GW (G0W0@PBE) predicts that KBeSb [P63/mmc] has a theoretical Eg of 1.57 eV.

rVV10 gives Ge3Si7 [Imm2] (+3% biaxial strain in the (001) plane, other dimensions held) an electron band mass of 0.27 m0.

DFT-r2SCAN predicts that cubic Ti3SiC4 [P-43m] has a harmonic mean of the directional hole effective masses of 1.317 m0.

HSE06@PBE predicts that HfZr3S8 [P1] (-1.6% uniaxial strain along [100]) has a theoretical Eg of 1.65 eV.

PET-OMat-S (machine-learned potential) gives Si2CGe [P3m1] (+0.5% biaxial strain in the (0001) plane) a volume of 15.5 Å³/atom.

DFT-PBEsol predicts that tetragonal CoAgAl2 [P4/mmm] (spins alternating (110) planes) has a volume of 13.6 Å³/atom.

MACE-MPA-0+D3(BJ) (machine-learned potential) predicts that HfPtS2Se2 [P2/m] has a lowest zone-centre optic mode frequency (negative when imaginary) of -38.74 cm^-1.

DFT-PBEsol predicts that monoclinic LaScNb2O8 [C2] (remark: doubtful) has a harmonic mean of the directional hole effective masses of 1.714 m0.

DFT-PBEsol predicts that monoclinic ordered Si0.5Ge2.5N4 [Pm] (+1.5% biaxial strain in the (001) plane) (remark: doubtful) has a harmonic mean of the directional hole effective masses of 1.460 m0.

DFT-PBE gives Al2PAs [P-4m2] (+1.5% shear strain between [100] and [001]) a static εr of 11.0.

HSE06@PBE gives orthorhombic ordered Sn0.5Si0.5O2 [Pmmm] (at 10 GPa) a theoretical minimum vertical band gap of 3.826 eV.

SevenNet-0 (machine-learned potential) predicts that orthorhombic ordered AgAuTe0.5Se0.5 [Amm2] has a bulk modulus B0 of 28 GPa.

DFT-PBEsol gives GeSi5C6 [P3m1] a formation energy from the elements of -0.16 eV per atom.

PET-MAD-S 1.6 (machine-learned potential) gives orthorhombic TiSnO4 [Pnc2] (-1.6% uniaxial strain along [010]) a volume of 11.1 Å³/atom.

PBEsol0 predicts that tetragonal CrO (chromium monoxide) [P42/mmc] (+1.6% biaxial strain in the (001) plane) has a net magnetic moment μ of 0.00 μB/atom.

AM05 gives tetragonal InZrCN [P4/mmm] a volume of 12.8 Å³/atom.

PBE+D3 gives hexagonal BaS (barium sulphide) [P63/mmc] (+0.8% uniaxial strain along [1-100]) an energy difference ΔE with respect to the unstrained lattice of 0.268 meV/atom and a uniaxial stress (tension positive) of 0.417 GPa.

DFT-PBEsol predicts that LiH [Fm-3m] (-2% biaxial strain in the (001) plane) has a lowest zone-centre optic mode frequency (negative when imaginary) of 574.0 cm^-1, a ⟨ε∞⟩ of 4.795, a long-wavelength index of refraction (isotropic average) of 2.190 and a birefringence (ne − no) of 0.055. In the lab, unstrained LiH (Fm-3m) shows a refractive index of 1.9847 (at 589.2 nm, 298 K, prism refraction). In the lab, unstrained LiH (NaCl type, Fm-3m) shows an electronic permittivity of 3.6 (infrared reflectivity oscillator fit).

DFT-PBE predicts that In3Ga2AlN6 [Cm] has an electron band mass of 0.08 m0.

HSE06@PBE predicts that MgZnO2 [P3m1] has a theoretical minimum vertical band gap of 3.297 eV. Measurements on MgZnO2 (alloy, P63mc) find a band gap of 4.5 eV (film).

PET-OMat-S (machine-learned potential) gives rhombohedral CoMn [R-3m] a volume of 10.4 Å³/atom.

DFT-PBE predicts that Sr3HfTi2O9 [P4/mmm] (+2% biaxial strain in the (001) plane, other dimensions held) has a theoretical Eg of 1.70 eV.

DFT-PBEsol predicts that calcite-type ScBO3 [R-3c] (+1.2% shear strain between [0001] and [1-100]) (remark: doubtful: differences from other cells or methods may come from unequal k-meshes, smearings or other settings; without LO-TO splitting) has a top zone-centre optical mode of 1217 cm^-1.

DFT-PBE predicts that hcp yttrium (+1.2% biaxial strain in the (0001) plane) has a lowest zone-centre optic mode frequency (negative when imaginary) of 90.65 cm^-1.